First-principles data

Q: What does PET-OMAD-S (machine-learned potential) give for YRu2P2 in I4/mmm?
A: The shear modulus (Hill average) is 102.2 GPa, the Young's modulus (Hill average) is 254.4 GPa, the elastic constant C11 is 301.5 GPa, the elastic constant C12 is 131.9 GPa, the elastic constant C13 is 95.12 GPa and the elastic constant C33 is 256.0 GPa.

Task: estimate the PBEsol result for KI in Fm-3m.
Answer: shear modulus (Hill average) 6.25 GPa, Young's modulus (Hill average) 16.09 GPa, elastic constant C11 31.12 GPa, elastic constant C12 3.46 GPa and elastic constant C44 3.43 GPa
In the lab, it shows a shear modulus of 5.96 GPa, a Young's modulus of 15 GPa (polycrystal, 298 K), a C11 of 27.4 GPa (cubic, single crystal, 298 K), a C12 of 4.3 GPa (cubic, single crystal, 298 K) and a C44 of 3.64 GPa (ultrasonic pulse technique).

Task: estimate the PBEsol result for Cu3Al2GaO6 in C2/m.
Answer: shear modulus (Hill average) 74.84 GPa, Young's modulus (Hill average) 196.8 GPa, highest zone-centre vibration of the computed cell 737.1 cm⁻¹, energy of mixing from CuGaO2 and CuAlO2 in the R-3m structure 5.408 meV/atom, Poisson's ratio (Hill average) 0.315 and longitudinal speed of sound in a polycrystal 7.073 km/s

Task: estimate the PET-OMAD-S (machine-learned potential) result for β-HgS.
Answer: shear modulus (Hill average) 14.14 GPa, Young's modulus (Hill average) 39.27 GPa, elastic constant C11 67.61 GPa, elastic constant C12 53.82 GPa, elastic constant C44 22.79 GPa and Poisson's ratio (Hill average) 0.388
As measured, it has a C11 of 81.3 GPa (cubic), a C12 of 62.2 GPa (β, 300 K) and a C44 of 26.4 GPa (cubic).

Task: estimate the PET-OMAD-S (machine-learned potential) result for alpha-CsCl (under an applied pressure of 4.5 GPa).
Answer: shear modulus (Hill average) 20.37 GPa, Young's modulus (Hill average) 52.19 GPa, elastic constant C11 61.08 GPa, elastic constant C12 29.14 GPa, elastic constant C44 23.96 GPa and Poisson's ratio (Hill average) 0.281
When CsCl (CsCl structure, Pm-3m) at ambient pressure is measured, the C44 is 8 GPa (single crystal, 298 K, adiabatic, ultrasonic). When CsCl (CsCl type, Pm-3m) at ambient pressure is measured, the C11 is 36.64 GPa (single crystal, 298 K, adiabatic) and the C12 is 8.82 GPa (single crystal, 298 K, adiabatic). When CsCl (Pm-3m) at ambient pressure is measured, the shear modulus is 10 GPa, the Young's modulus is 25 GPa and the Poisson's ratio is 0.266 (298 K, adiabatic, Hill average of single-crystal elastic constants, ultrasonic).

Task: estimate the PET-OMAD-S (machine-learned potential) result for NiAl3 in P-6m2, hexagonal.
Answer: shear modulus (Hill average) 36.22 GPa, Young's modulus (Hill average) 97.76 GPa, elastic constant C11 151.2 GPa, elastic constant C12 89.70 GPa, elastic constant C13 71.58 GPa and elastic constant C33 211.3 GPa
In the lab, NiAl3 (Pnma) shows a Young's modulus of 138 GPa (single crystal, whisker, along its axis, median).

Q: What does PBEsol give for ordered Si0.5Ge0.5 in P-3m1, trigonal (+1% equibiaxial strain in (0001))?
A: The shear modulus (Hill average) is 51.87 GPa, the Young's modulus (Hill average) is 126.5 GPa, the elastic constant C11 is 149.8 GPa, the elastic constant C12 is 43.53 GPa, the elastic constant C13 is 27.72 GPa and the elastic constant C33 is 180.0 GPa.

Task: estimate the PBEsol result for ordered Cd0.25Zn0.75Se in Cm, monoclinic.
Answer: shear modulus (Hill average) 23.29 GPa, Young's modulus (Hill average) 61.91 GPa, Poisson's ratio (Hill average) 0.329, longitudinal speed of sound in a polycrystal 4.099 km/s and transverse speed of sound in a polycrystal 2.070 km/s

Task: estimate the PBE result for Li4H3Cl in Pm-3m.
Answer: shear modulus (Hill average) 28.43 GPa, Young's modulus (Hill average) 66.27 GPa, highest zone-centre vibration of the computed cell 771.5 cm⁻¹, Poisson's ratio (Hill average) 0.166, longitudinal speed of sound in a polycrystal 7.718 km/s and transverse speed of sound in a polycrystal 4.886 km/s

Task: estimate the PET-OMAD-S (machine-learned potential) result for NbP in I41md (at 12 GPa).
Answer: shear modulus (Hill average) 108.7 GPa, Young's modulus (Hill average) 281.9 GPa, elastic constant C11 362.1 GPa, elastic constant C12 207.0 GPa, elastic constant C13 166.2 GPa and elastic constant C33 296.8 GPa
Measurements on NbP (tetragonal non-centrosymmetric, I41md) at ambient pressure find a C11 of 350 GPa (single crystal, 77 K, ultrasound pulse-echo). Measurements on NbP (tetragonal, I41md) at ambient pressure find a C33 of 280 GPa (1.8 K, ultrasound pulse-echo with density).

Task: estimate the PBEsol result for Al2GaN3 in P-3m1, trigonal.
Answer: shear modulus (Hill average) 196.1 GPa, Young's modulus (Hill average) 467.4 GPa, elastic constant C11 569.9 GPa, elastic constant C12 118.1 GPa and elastic constant C13 70.23 GPa

Q: What does PET-OMat-S (machine-learned potential) give for Ti in P6/mmm, hexagonal?
A: The shear modulus (Hill average) is 62.95 GPa, the Young's modulus (Hill average) is 157.6 GPa, the elastic constant C11 is 203.0 GPa, the elastic constant C12 is 85.96 GPa, the elastic constant C13 is 29.14 GPa and the elastic constant C33 is 259.4 GPa.
As measured, it has a shear modulus of 60 GPa (polycrystal, resonant ultrasound), a Young's modulus of 152 GPa (polycrystal, resonant ultrasound), a C11 of 178.9 GPa (300 K, measured polycrystal stiffness), a C12 of 90.2 GPa (300 K, measured polycrystal stiffness), a C13 of 60.8 GPa (300 K, measured polycrystal stiffness) and a C33 of 228.4 GPa (300 K, measured polycrystal stiffness).

Task: estimate the PET-MAD-S 1.6 (machine-learned potential) result for TaNbC2 in P-6m2.
Answer: shear modulus (Hill average) 108.4 GPa, Young's modulus (Hill average) 283.5 GPa, Poisson's ratio (Hill average) 0.307, longitudinal speed of sound in a polycrystal 6.422 km/s, transverse speed of sound in a polycrystal 3.388 km/s and elastic Debye temperature 478.5 K

Task: estimate the PET-OMAD-S (machine-learned potential) result for ZnSe in Cmc21.
Answer: shear modulus (Hill average) 29.01 GPa, Young's modulus (Hill average) 75.63 GPa, highest zone-centre vibration of the computed cell 215.7 cm⁻¹, Poisson's ratio (Hill average) 0.304, longitudinal speed of sound in a polycrystal 4.382 km/s and transverse speed of sound in a polycrystal 2.327 km/s
In the lab, ZnSe (F-43m) shows a shear modulus of 29.1 GPa, a Young's modulus of 70.3 GPa (polycrystal, CVD material), a longitudinal speed of sound of 4.37 km/s and a transverse speed of sound of 2.46 km/s. In the lab, ZnSe (sphalerite, F-43m) shows a Poisson's ratio of 0.28 (CVD material).

Q: What does PET-OMat-S (machine-learned potential) give for ZrCoAs in F-43m, cubic?
A: The shear modulus (Hill average) is 83.35 GPa, the Young's modulus (Hill average) is 206.8 GPa, the elastic constant C11 is 254.8 GPa, the elastic constant C12 is 72.17 GPa, the elastic constant C44 is 78.44 GPa and the Poisson's ratio (Hill average) is 0.241.

Q: What does PBEsol give for wurtzite CuI?
A: The shear modulus (Hill average) is 16.60 GPa, the Young's modulus (Hill average) is 44.76 GPa, the elastic constant C11 is 72.01 GPa, the elastic constant C12 is 40.20 GPa and the elastic constant C13 is 32.51 GPa.